DFT results

DFT (PBE) gives Li2LaPb [Fm-3m, No. 225] an elastic constant C44 of 22.58 GPa, a Poisson's ratio (Hill average) of 0.244, a longitudinal speed of sound in a polycrystal of 3.322 km/s, a transverse speed of sound in a polycrystal of 1.934 km/s and an elastic Debye temperature of 225.8 K.

DFT (PBE) predicts that h-ScN [P63/mmc] has an energy of formation of -1.84 eV/atom. Measurements on ScN (Fm-3m) find a formation enthalpy of -68 kcal/mol (298 K).

DFT (PBEsol) predicts that GeSi5N8 [I-4, No. 82] (+1% biaxial strain in the (110) plane) has an energy relative to the unstrained cell of 3.108 meV/atom and a mean in-plane stress, positive in tension of 5.153 GPa.

rSCAN gives KAgCl2 [P-3m1, No. 164] a mean electron mass of 0.39 m_e.

LAK predicts that V2RuFe [P4/mmm] (+1.6% biaxial strain in the (100) plane) (remark: doubtful) has a density of states within about 0.2 eV of the Fermi level of 0.973 states/eV per atom, a spin polarisation near the Fermi level of -0.84 % and a largest spin moment on one atom of 2.408 μB.

GFN1-xTB (tight binding) gives Ga6N5As [P3m1, No. 156] a volume of 14.6 Å³/atom.

DFT (LDA) predicts that MoCo [P4/mmm, No. 123] has a density of states within about 0.2 eV of the Fermi level of 0.920 states/eV per atom, a spin polarisation near the Fermi level of -38.26 % and a largest spin moment on one atom of 1.718 μB.

SevenNet-0 (machine-learned potential) gives Na2AuCuO4 [Amm2, No. 38] an energy of formation of -0.88 eV/atom.

DFT (r2SCAN) predicts that Sc2Cd3SnO8 [Cm] has a calculated smallest direct gap of 1.646 eV.

DFT (PBEsol) gives GaSc2BN4 [Pm] (on the lattice of GaAl2BN4) a mean distance to the nearest neighbour of 1.723 Å and a mean distance from the Sc site to its 4 nearest neighbours of 2.126 Å.

DFT (PBEsol) predicts that Ni5Cu3In4 [P3m1] (+2% uniaxial strain along [0001]) has a volume of 13.8 Å³/atom.

DFT (LDA) predicts that antiperovskite Li3OF [Pm-3m] has a volume of 9.3 Å³/atom.

DFT (r2SCAN) predicts that Hf3Au4 [R-3, No. 148] has a density of states within about 0.4 eV of the Fermi level of 0.747 states/eV per atom.

DFT (PBE) predicts that HGaO2 [Pmn21, No. 31] (on the lattice of HAlO2) has a shear modulus (Hill average) of 122.3 GPa, a Young's modulus (Hill average) of 314.2 GPa, a Poisson's ratio (Hill average) of 0.284, a longitudinal speed of sound in a polycrystal of 8.329 km/s and a transverse speed of sound in a polycrystal of 4.572 km/s.

SevenNet-0 (machine-learned potential) gives Sn2GeSi [Pm, No. 6] a bulk modulus of 48 GPa.

DFT (PBEsol) gives α-Al2O3 (at 5 GPa) a volume of 8.4 Å³/atom. Measurements on Al2O3 (R-3c) at ambient pressure find a volume of 8.53 Å³/atom (diffraction).